Calculated properties

HSE06 predicts that monoclinic Ag₂VPO₆ (C2/m) has an a of 12.61 Å, a unit-cell edge length b of 6.258 Å, a unit-cell parameter c of 6.395 Å, a density of 5.184 g/cm^3, a ⟨dNN⟩ of 1.704 Å and a β (conventional cell) of 88.81 deg. In the lab, Ag2VPO6 (C2/m) shows a = 12.431, b = 6.298, c = 6.3 Å (single crystal, single-crystal X-ray diffraction, on the paper's own axes).
GGA-PBEsol predicts that orthorhombic BeSnPAs (I2₁2₁2₁) has an a of 5.472 Å, a unit-cell edge length b of 5.476 Å, a unit-cell parameter c of 11.04 Å, a density of 4.691 g/cm^3 and a ⟨dNN⟩ of 2.287 Å.
r²SCAN gives monoclinic Ga₃Al₃P₂Sb₄ (Cm) an a of 7.257 Å, a unit-cell edge length b of 12.56 Å, a unit-cell parameter c of 7.262 Å, a density of 4.463 g/cm^3, a ⟨dNN⟩ of 2.486 Å and a β (conventional cell) of 109.4 deg.
GGA-PBEsol gives tetragonal FeTi₂Ga₂ (P4/mbm) (+1.5% biaxial strain in the (001) plane) an a of 6.449 Å, a unit-cell parameter c of 3.555 Å, a density of 6.539 g/cm^3, a ⟨dNN⟩ of 2.498 Å, a shortest bond length from Ga to its first coordination sphere of 2.481 Å and a largest Ga–ligand distance in the first coordination shell of 2.662 Å.
HSE06+D3 predicts that monoclinic Sb₂STe₂ (P2/m) (-1% uniaxial strain along [010]) has an a of 7.127 Å, a unit-cell edge length b of 4.085 Å, a unit-cell parameter c of 10.42 Å, a density of 5.926 g/cm^3, a ⟨dNN⟩ of 2.793 Å and a shortest bond length from Sb to its first coordination sphere of 2.622 Å.
HSE06+D3 predicts that rhombohedral SiCl₃ (R-3) (at 0.5 GPa) has an a of 6.232 Å, a unit-cell parameter c of 20.78 Å, a density of 1.917 g/cm^3, a ⟨dNN⟩ of 2.025 Å, a shortest bond length from Cl to its first coordination sphere of 2.025 Å and a largest Cl–ligand distance in the first coordination shell of 2.025 Å.
GGA-PBEsol predicts that orthorhombic VAu₂ (Cmcm) (-3% uniaxial strain along [100]) has an a of 8.165 Å, a unit-cell edge length b of 4.844 Å, a unit-cell parameter c of 4.801 Å, a density of 15.56 g/cm^3, a ⟨dNN⟩ of 2.703 Å and a shortest bond length from Au to its first coordination sphere of 2.684 Å. In the lab, VAu2 (Cmcm) shows a = 8.482, b = 4.81, c = 4.684 Å (diffraction, on the paper's own axes).
r²SCAN predicts that Sr2Pt6Si (C2/m) (+1.5% uniaxial strain along [100]) has an a of 9.984 Å, a unit-cell edge length b of 5.673 Å, a unit-cell parameter c of 6.160 Å, a density of 13.55 g/cm^3, a ⟨dNN⟩ of 2.581 Å and a shortest bond length from Pt to its first coordination sphere of 2.447 Å.
HSE06 predicts that monoclinic K₂PbCd₂Te₄ (C2/m) (-2% uniaxial strain along [100]) has an a of 16.94 Å, a unit-cell edge length b of 4.646 Å, a unit-cell parameter c of 8.633 Å, a density of 5.278 g/cm^3, a ⟨dNN⟩ of 3.051 Å and a shortest bond length from Pb to its first coordination sphere of 3.265 Å.
r2SCAN+D3(BJ) gives triclinic C₁₂H₁₁Cl₃CoN₆ (P-1) (at 2 GPa) an a of 6.288 Å, a unit-cell edge length b of 9.581 Å, a unit-cell parameter c of 11.93 Å, a density of 1.948 g/cm^3, a ⟨dNN⟩ of 1.246 Å and a shortest bond length from Cl to its first coordination sphere of 2.002 Å. In the lab, C12H11Cl3CoN6 (P-1) shows a = 6.717, b = 9.674, c = 12.513 Å (single crystal, 100 K, single-crystal X-ray diffraction, on the paper's own axes).
r²SCAN gives orthorhombic Lu₂Co₃NiSi₄ (C222) an a of 5.393 Å, a unit-cell edge length b of 9.608 Å, a unit-cell parameter c of 5.394 Å, a density of 8.291 g/cm^3 and a ⟨dNN⟩ of 2.382 Å.
HSE06 gives Ga3VO7 (R3m) an a of 8.094 Å, a unit-cell parameter c of 6.945 Å, a density of 4.704 g/cm^3 and a ⟨dNN⟩ of 1.794 Å.